compound  symmetry  system  method  average volume per atom [Å³ per atom]  measured
defect chalcopyrite MgGa2Se4  -  -  DFT (LDA)  24.2  -
ordered Mo0.25W0.75O3  Pm, monoclinic  -  DFT-PBEsol  13.9  -
zinc blende CdSe  -  -  DFT-r2SCAN  28.9  CdSe (P63mc): volume = 28.05 Å³/atom (diffraction)
Fr2 I6 K1 Y1  Fm-3m, cubic  -  LDA+SOC  45.6  -
MgCd2HgO4  R3m  -  vdW-DF3-opt1  15.3  -
MnPtF6  R-3  +3% uniaxial strain along [11-20]  PET-OMat-S (machine-learned potential)  14.7  unstrained MnPtF6 (R-3): volume = 13.30 Å³/atom (diffraction)
Bi4 S1 Sc6 Se1  C2/m, monoclinic  -  DFT-PBEsol  23.5  -
In4SSeTe4  Pm  -  r2SCAN+D3(BJ)  29.3  -
BaSrGe  F-43m  -  HSE12  40.7  -
Cs2Rb3KAt6  Cm  -  N12  56.8  -
C4 Ge1 Mo1 W2  P3m1, trigonal  biaxial ε_∥ = +1%, (11-20) plane  HSE03  12.6  -
Al3 Cu1 Ni1 Pt1  P4mm, tetragonal  -  vdW-DF3-opt2  13.2  -